Computed values

Compound	Space group	Case	Method	Average volume per atom [A^3/atom]	measured
YAl	Cmcm	-	PET-OMat-S (machine-learned potential)	24.7	-
Ge3Si7	Imm2	-	r2SCAN+rVV10	20.7	-
NbAl₂C₂	R3̄m	-	HSE06	11.8	-
BaCa₂Mg	P4/mmm	-	MACE-MPA-0 (machine-learned potential)	41.3	-
scheelite-type barium tungstate	-	-	LDA	15.8	-
AgGa₂BiTe₂	I4̄m2	-	r²SCAN	31.3	-
W₂IrPt	Pmmm	-	r²SCAN	15.1	-
PbGe₂Si₅	Cm	-	PBEsol	22.7	-
β-TaNO	-	(010)-plane biaxial strain: +1.6%	PBEsol	10.8	unstrained TaNO (P21/c): volume = 10.66 Å³/atom (diffraction)
WC-type molybdenum mononitride	P6̄m2	-	PBEsol	9.9	MoN (P63mc): volume = 10.01 Å³/atom (diffraction)
Mg3Zn5S5Te3	P3m1	-	r²SCAN	24.2	-
PtAg5	P2/m	-	r²SCAN	16.8	-
Ba₄BiAsO₈	Cmmm	uniaxial strain ∥ [100]: +1.5%	HSE06	16.7	-
In2IBr	P-1	-	rVV10	40.7	-
BSi₂P	I4̄2d	-	r²SCAN	15.2	-
cubic aluminum antimonide	-	(110)-plane biaxial strain: +2.4%	PBEsol	30.3	unstrained AlSb (F-43m): volume = 28.86 Å³/atom (diffraction)